DFT results

Formula & Space group & Theory & Remark & Cell volume per atom [Å³/atom] & experiment \\
\hline
Li$_2$OsCl$_6$ & No. 148 & r2SCAN+rVV10 & - & 20.8 & - \\
Na2LiCoH6 & Fm-3m & HSE & - & 8.6 & - \\
Cr3C2 & Cmcm & GGA-PBEsol & - & 8.7 & Cr3C2 (Pnma): volume 8.98 Å³/atom (diffraction) \\
Mg2ZnCd2O5 & Cm & SevenNet-0 (machine-learned potential) & - & 14.1 & - \\
WCoGe & No. 62 & MACE-MPA-0 (machine-learned potential) & - & 13.3 & - \\
RaAg2SiS4 & I222 & PET-MAD-S 1.6 (machine-learned potential) & doubtful & 24.2 & - \\
V2AlC & R3m & GGA-PBEsol & - & 11.7 & - \\
Sr$_2$IrIn$_2$ & No. 12 & r²SCAN & - & 28.9 & - \\
K2NiF4-type calcium orthogermanate & - & HSE & - & 11.7 & Ca2GeO4 (Pnma): volume 14.46 Å³/atom (295 K, diffraction) \\
Ga$_5$N$_3$As$_2$ & No. 5 & HSE & - & 15.1 & - \\
Ta$_4$Cr$_3$ & No. 191 & GGA-PBEsol & - & 15.1 & - \\
Cs$_2$Tl$_3$I$_4$Br & No. 12 & GGA-PBEsol & - & 45.5 & - \\
HgMnF$_6$ & No. 12 & r2SCAN+D3(BJ) & - & 12.3 & - \\
Ti12Al3CdP2 & P-6 & r²SCAN & - & 16.5 & - \\
Ta$_3$Nb$_4$Mn & No. 123 & r2SCAN+rVV10 & - & 16.9 & - \\
Ga$_4$SiO$_8$ & No. 12 & r2SCAN+D4 & - & 10.4 & - \\
Mg$_3$In$_2$Ga$_3$ & No. 12 & GGA-PBEsol & - & 20.3 & - \\
Tl$_3$InSc$_4$O$_8$ & No. 6 & HSE & - & 18.0 & - \\
PdNb$_2$Se$_2$S$_4$ & No. 12 & rVV10 & - & 20.9 & - \\
Cs4PdPtTe4 & C2/m & GGA-PBEsol & - & 37.1 & - \\
SrAgTeF & No. 129 & r²SCAN & - & 22.7 & - \\
Ir$_2$Rh$_3$NiPt & No. 2 & PET-OMat-S (machine-learned potential) & - & 14.0 & - \\
TiNbPd$_{14}$ & No. 65 & GGA-PBEsol & - & 14.7 & - \\
face-centered cubic platinum & - & EAM (force field) & - & 15.7 & volume 15.09 Å³/atom (diffraction) \\
Cr$_3$MoFe$_2$ & No. 38 & MACE-MPA-0 (machine-learned potential) & - & 12.5 & - \\
Mg$_2$Al$_3$GaTe$_8$ & No. 5 & r²SCAN & - & 32.9 & - \\
HfZrMn$_2$Rh$_2$Ge$_2$ & No. 115 & SevenNet-l3i5 (machine-learned potential) & - & 14.9 & - \\
CaTi2Ga4 & I4/mmm & r2SCAN+SOC & - & 17.7 & - \\
Pt2Ni3 & I4/mmm & CHGNet 0.3.0 (machine-learned potential) & - & 12.9 & - \\
Ba$_3$Au$_4$Cu$_2$ & No. 12 & GGA-PBEsol & - & 26.0 & - \\
ordered Pd$_4$Te$_{0.5}$S$_{0.5}$ & No. 81 & HSE & - & 15.9 & - \\
Co$_2$Pt$_2$Cu & No. 44 & EAM (force field) & - & 12.6 & - \\